| Compound | Symmetry | Case | Theory | Remark | Result | experiment |
|---|---|---|---|---|---|---|
| tetragonal HgWO₄ | No. 88 | - | DFT-HSE06 | - | calculated minimum vertical band gap 3.527 eV | - |
| rhombohedral MgZn₄SSe₄ | No. 160 | - | mBJ | - | calculated minimum vertical band gap 2.944 eV | - |
| hexagonal InGaS₃ | No. 169 | - | HSE12s | - | calculated minimum vertical band gap 3.338 eV | band gap 2.73 eV (imaging spectroscopic ellipsometry) |
| CaPb4Se5 | I4/m | on the lattice of CaPb4S5 | DFT-HSE06 | - | calculated minimum vertical band gap 1.366 eV; median energy of optical excitations 3.656 eV | - |
| orthorhombic Ag₂HgGeSe₄ | No. 31 | - | B1WC | - | calculated minimum vertical band gap 0.154 eV | - |
| indium β-alumina (InAl₁₁O₁₇) | - | biaxially strained by +2% in the (101̄0) plane, cell otherwise fixed | r2SCAN+rVV10 | - | calculated minimum vertical band gap 4.016 eV | - |
| Mg2HgC3N6 | C2/m | - | GLLB-SC | - | calculated minimum vertical band gap 3.011 eV | - |
| cubic Cs₂SnF₆ | No. 225 | - | DFT-PBEsol | - | calculated minimum vertical band gap 5.775 eV | - |
| monoclinic BaSrLaTaO₆ | No. 8 | -3% [001] uniaxial strain | DFT-PBEsol | - | calculated minimum vertical band gap 3.836 eV | - |
| monoclinic SnGeSeTe | No. 6 | biaxially strained by +3% in the (001) plane | rev-vdW-DF2 | - | calculated minimum vertical band gap 0.614 eV | - |
| C14H18Br2At2N2 | P-1 | - | DFT-HSE06 | - | calculated minimum vertical band gap 3.436 eV | - |
| Ca2CdO3 | P-3m1 | - | WC | - | calculated minimum vertical band gap 2.683 eV | - |
| orthorhombic Au₂SiSe₃ | No. 36 | - | DFT-HSE06 | doubtful: it relaxed to a cell whose proportions differ from the given one's by over 8% | calculated minimum vertical band gap 2.673 eV; reciprocal of the direction-averaged inverse hole effective mass 1.121 m0 | - |
| triclinic ordered Hf₀.₁₂₅Ti₀.₈₇₅O₂ | No. 1 | - | evGW0@r2SCAN | - | calculated minimum vertical band gap 4.210 eV | - |
| C13H17F2N5O2Pt | P-1 | - | HSE06+D3(BJ) | - | calculated minimum vertical band gap 2.631 eV; reciprocal of the direction-averaged inverse hole effective mass 1.016 m0 | - |
| Ba2AgSbO6 | I4/m | +2.4% uniaxial strain along [001], other dimensions held | DFT-HSE06 | - | calculated minimum vertical band gap 2.237 eV; strain energy per atom 3.134 meV atom⁻¹; uniaxial stress (tension positive) 2.818 GPa | - |